Calculated properties

Within PET-OMat-S (machine-learned potential), ordered ZnSe0.5Te0.5 (space group #160) (+1% (0001) biaxial strain) is found to have a wavenumber of the lowest-lying optical phonon at the Brillouin zone centre (negative if imaginary) of 42.88 cm⁻¹. Li2AgCl3 (space group #71) (+2.4% equibiaxial strain in (100), other strain components zero) was studied in PBEsol (remark: doubtful), where its hole conductivity effective mass (directional harmonic mean) equals 1.354 mₑ. Experiment gives MnPtGa (P63/mmc) a saturation moment per atom of 1.1 μB (single crystal, 2 K, SQUID-VSM magnetometry). Ni2In-type MnPtGa was studied in r2SCAN, where its net magnetization equals 1.36 μ_B/atom. CdSb4 (space group #14) was studied in PBEsol, where its theoretical density equals 6.325 g cm⁻³, its ⟨d_NN⟩ equals 2.846 Å, its unit-cell edge length a equals 6.054 Å, its cell parameter along the b axis equals 5.940 Å, its cell parameter along the c axis equals 8.769 Å and its conventional unit cell angle β equals 93.40 deg. In the lab, WSi2 (I4/mmm) shows a volume of 13.48 Å³/atom (diffraction). Within PBE, WSi2 (space group #225) is found to have a cell volume per atom of 17.1 Å3/atom. ThO2 (space group Fm-3m) (-1% biaxial strain in the (001) plane) was studied in LDA (remark: doubtful), where its hole conductivity effective mass (directional harmonic mean) equals 1.196 mₑ. TaTiSiGe (space group #25) was studied in PBE, where its calculated bandgap equals 0.00 eV. Within BLYP, MnCoS (space group #215) (remark: doubtful: it includes the strain energy of another functional's geometry) is found to have an energy relative to the F-43m ordering of 147.6 meV/atom. Cs3Bi (space group #225) was studied in LDA, where its cell volume per atom equals 44.9 Å3/atom. GaAlB2N4 (space group #156) was studied in r2SCAN+rVV10, where its electronic DOS in a window of about ±0.4 eV centered on the Fermi energy equals 0.261 states/eV per atom. W3Ag (space group #10) was studied in MACE-MPA-0 (machine-learned potential) (remark: without LO-TO splitting), where its top zone-centre optical mode equals 157 cm⁻¹. Within PBE+D3(BJ), ordered MoSe1.5Te0.5 (space group #156) (remark: without LO-TO splitting) is found to have a top zone-centre optical mode of 343 cm⁻¹. SiGe (space group Cm) (+3% uniaxial strain along [100]) was studied in GFN1-xTB (tight binding), where its E_strained − E_unstrained equals 6.061 meV/atom and its uniaxial tensile stress (negative in compression) equals 2.789 GPa. Within LDA, TaW3S6Te2 (space group #187) (+3% (0001) biaxial strain) (remark: doubtful) is found to have an electronic DOS in a window of about ±0.4 eV centered on the Fermi energy of 0.254 states/eV per atom. NbTa2 (space group #164) (constrained to the NbMo2 lattice) was studied in PBEsol, where its electronic DOS in a window of about ±0.2 eV centered on the Fermi energy equals 1.178 states/eV per atom and its mean Fermi velocity ⟨v_F⟩ equals 5.470 10⁵ m/s. NaMgF3 (space group #62) (under uniaxial strain of +3% in the [100] direction) was studied in PBEsol, where its calculated smallest direct gap equals 6.770 eV. Within HSEsol, GeSnSeTe (space group #187) is found to have a calculated smallest direct gap of 1.187 eV. In the lab, LaLuO3 (Pnma) shows an optical gap of 5.6 eV (at an unstated temperature, on a single crystal). Within PBEsol, LaLuO3 (space group #156) (under uniaxial strain of +2% in the [0001] direction) is found to have a calculated bandgap of 4.05 eV. Within PBE0@PBE, Mo2SSe2Te (space group #156) (+0.5% (0001) biaxial strain) is found to have a calculated bandgap of 1.67 eV. Within PBE, a two-dimensional crystal of WTe2 is found to have an ionization potential (IP) of 4.60 eV. TbMn9In2 (space group #194) was studied in PBE, where its cell volume per atom equals 14.9 Å3/atom. Within SCAN, HfVO4 (space group #31) (remark: doubtful) is found to have a hole conductivity effective mass (directional harmonic mean) of 3.784 mₑ. Within LDA, L12 Ni3Fe (space group #221) (+3% equibiaxial strain in (001), other strain components zero) (remark: doubtful) is found to have a mean Fermi velocity ⟨v_F⟩ of 2.653 10⁵ m/s. When unstrained SiC (8-layer polytype, P63mc) is measured, the volume is 10.34 Å³/atom (diffraction). Within CHGNet 0.3.0 (machine-learned potential), 8H-SiC (space group #186) (-1.5% (0001) biaxial strain) is found to have a cell volume per atom of 10.3 Å3/atom. Within rigid-ion Morse (force field), ordered Mg0.5Zn0.5O (space group #156) (remark: without LO-TO splitting) is found to have a top zone-centre optical mode of 637 cm⁻¹. Within PBEsol, Ti2Ni2AlSb (space group #160) (-1.6% (0001) biaxial strain) is found to have a unit-cell edge length a of 4.001 Å, a cell parameter along the c axis of 20.29 Å, a theoretical density of 6.407 g cm⁻³, a ⟨d_NN⟩ of 2.434 Å, a shortest bond length from Ti to its first coordination sphere of 2.377 Å and a distance from titanium to the furthest atom in its first coordination sphere of 2.950 Å. Within LDA, Ti2GaP3 (space group #187) is found to have a theoretical density of 4.685 g cm⁻³, a ⟨d_NN⟩ of 2.458 Å, a unit-cell edge length a of 3.431 Å, a cell parameter along the c axis of 8.984 Å and a mean distance between the titanium site and the 8 closest atoms of 2.601 Å. Within PBEsol, SrCaCo2O5 (space group Pmmm) (-1.6% biaxial strain in the (001) plane) is found to have a distance from oxygen to the furthest atom in its first coordination sphere of 1.995 Å and a relative change in the (001) interplanar spacing of 1.104 %. Within PBEsol, TiSiO4 (space group #109) is found to have an electron effective mass m* of 1.79 mₑ. Within PW91, CdAl (space group #166) is found to have an electronic DOS in a window of about ±0.2 eV centered on the Fermi energy of 0.377 states/eV per atom and a mean Fermi velocity ⟨v_F⟩ of 12.80 10⁵ m/s. Na6NI3 (space group #225) was studied in PET-MAD-S 1.6 (machine-learned potential) (remark: without LO-TO splitting), where its top zone-centre optical mode equals 438 cm⁻¹. Within r2SCAN, CSi3 (space group P3m1) (-0.5% biaxial strain in the (0001) plane) is found to have a unit-cell edge length a of 3.398 Å, a cell parameter along the c axis of 11.71 Å, a theoretical density of 2.730 g cm⁻³, a ⟨d_NN⟩ of 2.021 Å, a shortest bond length from Si to its first coordination sphere of 1.905 Å and a distance from silicon to the furthest atom in its first coordination sphere of 2.348 Å.